Calculated properties

Co2 Ge4 Pd1 Pt1 (space group Pm, monoclinic); PW91; density of electronic states g(E) within roughly 0.2 eV on either side of the Fermi level 0.331 states/eV per atom
Ba1 O4 Rh1 Sr1 (space group I4mm, tetragonal), +2.4% (001) biaxial strain; PBEsol (remark: doubtful); density of electronic states g(E) within roughly 0.2 eV on either side of the Fermi level 0.692 states/eV per atom; spin polarization near E<sub>F</sub> -30.96 %; maximum atom-resolved spin moment 0.441 μB
GdYSb2 (space group R-3m); r2SCAN (remark: doubtful); density of electronic states g(E) within roughly 0.2 eV on either side of the Fermi level 0.108 states/eV per atom; spin polarization near E<sub>F</sub> 19.04 %
Cd3 In3 Y2 (space group P-6m2, hexagonal); r2SCAN; density of electronic states g(E) within roughly 0.2 eV on either side of the Fermi level 0.492 states/eV per atom
PtNiGeSi (space group Pm); r2SCAN; density of electronic states g(E) within roughly 0.2 eV on either side of the Fermi level 0.250 states/eV per atom
Fe1 Ge1 Sc1 (space group P-62m, hexagonal); PW91; density of electronic states g(E) within roughly 0.2 eV on either side of the Fermi level 1.054 states/eV per atom; spin polarization near E<sub>F</sub> -52.30 %; maximum atom-resolved spin moment 1.606 μB [experiment: ordered moment 0.53 μB (hexagonal Fe2P-type, single crystal, for Fe, 4 K, single-crystal neutron diffraction)]
Mg1 Pt1 Sc1 Si1 (space group P6<sub>3</sub>mc, hexagonal); r2SCAN; density of electronic states g(E) within roughly 0.2 eV on either side of the Fermi level 0.250 states/eV per atom
Ge1 Pb1 (space group F-43m, cubic); rSCAN; density of electronic states g(E) within roughly 0.2 eV on either side of the Fermi level 0.147 states/eV per atom
Al1 Co2 Ti1 (space group P4/mmm, tetragonal); PW91; density of electronic states g(E) within roughly 0.2 eV on either side of the Fermi level 0.657 states/eV per atom; average Fermi velocity 2.738 10⁵ m/s
Mo1 Te4 Ti1, freestanding sheet, in the WMoTe<sub>4</sub> lattice; PBEsol; density of electronic states g(E) within roughly 0.2 eV on either side of the Fermi level 0.812 states/eV per atom
Ge1 Si1 V1 (space group F222, orthorhombic), (010) plane strained biaxially by +2.4%, remaining dimensions unchanged; revPBE; density of electronic states g(E) within roughly 0.2 eV on either side of the Fermi level 0.699 states/eV per atom
Cr1 N5 Nb2 Ta2 (space group C2/m, monoclinic); PBEsol; density of electronic states g(E) within roughly 0.2 eV on either side of the Fermi level 0.408 states/eV per atom; spin polarization near E<sub>F</sub> 4.00 %; maximum atom-resolved spin moment 2.378 μB